DFT results

TaRuRhIn in F-43m was studied in r2SCAN, where its bulk over shear modulus equals 4.62.
Within r²SCAN + SOC, rhombohedral GaInMnS4 in R3m, No. 160 is found to have an orbital moments (spins along [212], Mn) of 0.005 μB and an orbital moments (spins along b, Mn) of 0.005 μB.
Within HSE06, H_i in hexagonal In3PO4 in P63, No. 173 is found to have a transition level above valence band (+1/-1) of 0.67 eV and a transition level below conduction band (+1/-1) of 0.51 eV.
Within r²SCAN+rVV10, rhombohedral In4AuBiSe8 in R3m, No. 160 is found to have a field gradient Vzz (Au) of -7.91 ×10²¹ V/m² and a field gradient's asymmetry (Au) of 0.00.
Holes in the valence band of hexagonal InS in P63/mmc, No. 194 was studied in r²SCAN + SOC, where its highest power factor over relaxation time (900 K) equals 27 ×10¹⁰ W/(m K² s).
Within r²SCAN with HSE06 band edges, K_i in rhombohedral ScKO2 in R-3m, No. 166 (growth conditions most conducive to defect formation) (remark: further charges may be stable) is found to have a formation energy with Fermi level at valence band top (charge +1) of 0.83 eV and a formation energy with Fermi level at valence band top (charge 0) of 5.69 eV.
triclinic Cs2Al2O9As2 in P-1, No. 2 (T = 300 K) was studied in r2SCAN, where its four phonon percent of heat carrying phonons scattering equals 11 and its tunnelling percent of conductivity equals 17.
LaB2O4F in Pbca (at 300 K) was studied in r2SCAN, where its lattice thermal conductivity in 100 nm grains equals 2.5 W/(m K) and its heat capacity weighted anharmonic linewidth percent of frequency equals 3.5.
Hf_Lu in cubic Lu2O3 in Ia-3, No. 206 (8a site (0, 0, 0), most favorable growth conditions for the defect) was studied in r²SCAN with HSE06 band edges (remark: further charges may be stable), where its formation energy with Fermi level in mid gap equals -1.48 eV.
Cs2AuBr5 in I4mm was studied in r²SCAN+rVV10, where its quadrupole coupling size (Au) equals 71.0 MHz and its highest NQR line (Au) equals 35.5 MHz.
Within r2SCAN, monoclinic UCdLi2Se4 in P2/m, No. 10 is found to have a mean Bader charge (Li) of 0.91 e, a mean Bader charge (Cd) of 0.90 e, a mean Bader charge (U) of 1.99 e and a mean Bader charge (Se) of -1.17 e.
ZrNi4As2 in P42/mnm was studied in r2SCAN, where its Curie temperature equals 16 K, its mean field temperature equals 20 K, its Curie Weiss temperature equals 20 K, its spin wave stiffness equals 284 meV Å² and its exchange stiffness equals 0.60 pJ/m.
Y3MgCuAu2In2 in Amm2 was studied in r2SCAN, where its field gradient Vzz (Au) equals 20.4 ×10²¹ V/m², its field gradient's asymmetry (Au) equals 0.53, its quadrupole coupling size (Au) equals 269 MHz and its highest NQR line (Au) equals 141 MHz.
tetragonal Fe2CaSi2 in I4/mmm, No. 139 was studied in r2SCAN (remark: With all its spins parallel, the crystal lies 7.2 meV per spin above this order in r2SCAN, which is far more than in the model. So its spins don't follow the model, and none of these values can be relied on), where its Curie Weiss temperature equals 451 K.
V2Zn2Ga in Cmcm was studied in r2SCAN (remark: The state that began with all its spins parallel has lost its moments, and lies 20 meV per spin above this order in r2SCAN, which is far less than parallel spins do in the model. So its spins don't follow the model, and none of these values can be relied on), where its slowest magnon speed equals 98 km/s.
hexagonal CrH in P63/mmc, No. 194 was studied in r²SCAN+D3, where its isotropic Poisson's ratio equals 0.111.
tetragonal IrRh3Sc4 in I4/mmm, No. 139 was studied in r2SCAN, where its quadrupole coupling size (Ir) equals 14.8 MHz and its highest NQR line (Ir) equals 7.41 MHz.
Within r²SCAN + SOC, tetragonal Al8Fe4Mg in I4/mmm, No. 139 is found to have an orbital moments (spins along c, Fe) of 0.048 μB and an orbital moments (spins along a, Fe) of 0.046 μB.
Within r2SCAN, the 197Au nuclear gamma resonance (NGR) spectrum of monoclinic Sn4AuAg in P2/m, No. 10 is found to have a quadrupole splitting (Au) of -0.26 mm/s, a field gradient Vzz (Au) of -2.26 ×10²¹ V/m² and a field gradient's asymmetry (Au) of 0.78.
Within r²SCAN shifted to the HSE06 gap, trigonal RhSrAtO6 in P312, No. 149 is found to have a direct absorption at 589 nm of 58 per μm.
Within r²SCAN + SOC, orthorhombic GaPtRhMn in Pmmm, No. 47 is found to have an orbital moments (spins along c, Mn) of 0.022 μB and an orbital moments (spins along a, Mn) of 0.029 μB.
Within HSEsol, L21 GaVCo2 is found to have a formation energy of -0.32 eV per atom. Measurements on it find a formation enthalpy of -113 kJ/mol (at 298 K, by direct synthesis calorimetry).
Within r²SCAN + SOC, orthorhombic Co2N in Pbcn, No. 60 is found to have an orbital moments (spins along a, Co) of 0.038 μB and an orbital moments (spins along c, Co) of 0.031 μB.
monoclinic Mg3Te2Se in Cc, No. 9 was studied in r²SCAN+rVV10, where its rms displacement along one axis at 298 K (Mg) equals 0.134 Å, its rms displacement along one axis at 298 K (Te) equals 0.125 Å and its rms displacement along one axis at 298 K (Se) equals 0.120 Å.